At the PBEsol level, BiPb2TaO6 in Pmm2 shows an electron band mass of 0.54 m₀. At the PET-OMat-S (machine-learned potential) level, InGaAs2 in P63mc (at 2 GPa) shows an atomic volume of 24.0 Å³/atom. At the PBEsol level, Mn3Co6Ga2Si in I4/mmm ((001)-plane biaxial strain: +1%) shows a lattice parameter a of 3.996 Å, a cell length c of 16.68 Å, a density of 8.552 g/cm³, a mean nearest-neighbor separation of 2.419 Å, a shortest Ga–X distance (X in the first shell) of 2.442 Å and a maximum first-shell Ga–neighbour separation r_max of 2.462 Å. According to LDA, ZnAl2Se4 in I-4 has a calculated lowest direct bandgap of 1.924 eV. Experiment gives it a band gap of 3.52 eV (13 K, optical energy gap). According to LDA (VWN), CoGe2 in Cmce (+1% biaxial strain in the (001) plane) has an average DOS within approximately ±0.4 eV of the Fermi level of 0.430 states/eV per atom. According to r²SCAN, merenskyite (PdTe2) (biaxially strained by +3.6% in the (0001) plane, cell otherwise fixed) has an average DOS within approximately ±0.2 eV of the Fermi level of 0.454 states/eV per atom, a Fermi-surface average of vF of 6.063 10⁵ m/s, an E(ε) − E(0) of 30.52 meV per atom and a mean in-plane stress (negative in compression) of 5.089 GPa. At the PBEsol level, Sr2TiRuO6 in P4/mmm ((001)-plane biaxial strain: -1.5%) shows a strain along the (001) plane normal of 0.925 %. According to PBE0@PBE, AgInW2O8 in P2/c ((001)-plane biaxial strain: -1.6%) has a calculated Eg of 4.52 eV. When AgInW2O8 (P2/c) is measured, the band gap is 3.12 eV (nanostructure, UV-vis diffuse reflectance). At the RPBE+D3 level, Mg2CuO3 in Immm shows an average DOS within approximately ±0.2 eV of the Fermi level of 0.472 states/eV per atom, a spin polarisation of the electronic states near the Fermi level of -78.61 % and a maximum atom-resolved spin moment of 0.593 μ_B. At the PBEsol level, Bi2RuFeO6 in R3 (+2.4% uniaxial strain along [0001]) shows an average strain perpendicular to the loading direction of -0.536 %. According to PET-OMat-S (machine-learned potential), Co3SeSn2Te in R3m ((10-10)-plane biaxial strain: -4.5%) has an atomic volume of 17.0 Å³/atom. At the PBE+D3(BJ) level, NbW3S8 in P-6m2 (ε_[0001] = +1%, uniaxial) shows a lattice parameter a of 3.187 Å, a cell length c of 24.33 Å, a density of 6.990 g/cm³, a mean nearest-neighbor separation of 2.422 Å, a shortest W–X distance (X in the first shell) of 2.414 Å and a maximum first-shell W–neighbour separation r_max of 2.415 Å.